First-principles data

PET-OMat-S (machine-learned potential) gives spinel CdCr2S4 (Fd-3m) (+2.25% biaxial strain in the (001) plane, other dimensions held) a lowest Γ-point phonon frequency excluding acoustic modes (imaginary reported as negative) of 77.42 cm-1.

r²SCAN+D3(BJ)-ATM gives In6PAs5 (P3m1) (-1.2% biaxial strain in the (0001) plane) a strain-induced change in total energy of 3.290 meV per atom and a mean in-plane normal stress in the tension-positive convention of -1.609 GPa.

PBE+D4+U gives Pr3ZnC (Pm-3m) (on the lattice of Pr3CdC) a magnetization M of 1.38 Bohr magnetons per atom.

DFT (PBE) gives In2NP (R3m, #160) (+1% biaxial strain in the (0001) plane) a strain-induced change in total energy of 1.791 meV per atom and a mean in-plane normal stress in the tension-positive convention of 1.446 GPa.

SevenNet-0 (machine-learned potential) gives Na2TaNbSe6 (R3, #146) a c11 of 54.61 GPa, a c12 of 39.35 GPa, a c13 of 28.78 GPa, a c33 of 50.19 GPa and a c44 of -9.35 GPa.

SevenNet-l3i5 (machine-learned potential) predicts that Ge3Si5 (Amm2) has an atomic volume of 21.5 Å^3/atom.

Experimentally, LuTaO4 (phase not stated) has a density of 9.75 g/cm³. r2SCAN meta-GGA gives LuTaO4 (P-421m) a D_calc of 9.077 g/cm3 and a mean nearest-neighbour (NN) spacing of 2.005 Å.

When Fe0.333Co0.333Ni0.333 (alloy, Fm-3m) is measured, the saturation moment per atom is 1.702 μB (5 K, SQUID magnetometry). DFT (PBE) gives FeCoNi (P3m1) a magnetization M of 1.64 Bohr magnetons per atom.

r2SCAN meta-GGA gives PdMoTe4 (P-3m1, #164) (at 1.5 GPa) a N(E) within ~0.2 eV of EF of 0.545 states/eV per atom.

As measured, CsW2O6 (Fd-3m) has a = 10.321 Å (single crystal, 250 K, synchrotron single-crystal X-ray diffraction). DFT (PBE) predicts that β-pyrochlore CsW2O6 has a lattice parameter a of 10.44 Å, a D_calc of 6.970 g/cm3, a mean nearest-neighbour (NN) spacing of 2.097 Å, a shortest Cs–X distance (X in the first shell) of 3.291 Å and a longest center-to-vertex distance in the Cs coordination polyhedron of 3.291 Å.

DFT (PBEsol) predicts that Mg2HfSnO6 (I4/m, #87) has a me* of 0.30 m0.

MACE-MPA-0 (machine-learned potential) gives Cd6SSe4Te (P3m1) a lowest Γ-point phonon frequency excluding acoustic modes (imaginary reported as negative) of 20.61 cm-1.

DFT (PBEsol) gives CrGa2O4 (Fd-3m) (remark: not the ground state) a magnetization M of 0.00 Bohr magnetons per atom.

WC gives K2NiO2 (I4/mmm, #139) a largest on-site spin moment of 1.257 Bohr magnetons.

PET-MAD-S 1.6 (machine-learned potential) gives GaAlNAs (P3m1, #156) (+1.6% biaxial strain in the (0001) plane) a strain-induced change in total energy of 4.715 meV per atom and a mean in-plane normal stress in the tension-positive convention of 2.881 GPa.

DFT (PBEsol) gives BaSrNb2O6 (P4/mmm, #123) (at 5 GPa) a N(E) within ~0.2 eV of EF of 0.242 states/eV per atom.

DFT-LDA gives TaMoS4 (Cm) an atomic volume of 17.1 Å^3/atom.

rev-vdW-DF2 gives VSnPtSe6 (P3m1) a N(E) within ~0.2 eV of EF of 0.367 states/eV per atom, a spin polarization ratio near the Fermi energy of 70.23 % and a largest on-site spin moment of 1.422 Bohr magnetons.

DFT (PBE) gives Ru2Ga3 (P63/mmc, #194) a formation enthalpy of -0.06 eV atom⁻¹.

DFT (PBEsol) predicts that YGaP2 (P3m1, #156) (remark: without LO-TO splitting) has a top zone-centre optical mode of 346 cm-1.

DFT-LDA predicts that PtSSe (C2/m) (+4.5% biaxial strain in the (010) plane, other dimensions held) (remark: doubtful: the result may owe much to the strain of another method's geometry) has a calculated band gap of 0.00 eV.

PET-OMat-S (machine-learned potential) predicts that rhodium aluminide (RhAl) (R-3m, #166) has a Hill-averaged shear modulus GH of 73.94 GPa, a Young's modulus E in the Hill approximation of 193.2 GPa, an energy per atom referenced to the P3m1 structure of -336.4 meV per atom, a VRH Poisson's ratio of 0.307, a polycrystalline longitudinal sound velocity of 5.917 km s⁻¹ and an isotropic aggregate VS of 3.124 km s⁻¹.

Experimentally, Rb2TeCl6 (Fm-3m) has a volume of 29.77 Å³/atom (diffraction). AM05 gives vacancy-ordered double perovskite Rb2TeCl6 (Fm-3m) an atomic volume of 32.3 Å^3/atom.

DFT (PBEsol) gives Hf3NbAlSi3 (Pm, #6) a N(E) within ~0.2 eV of EF of 0.250 states/eV per atom.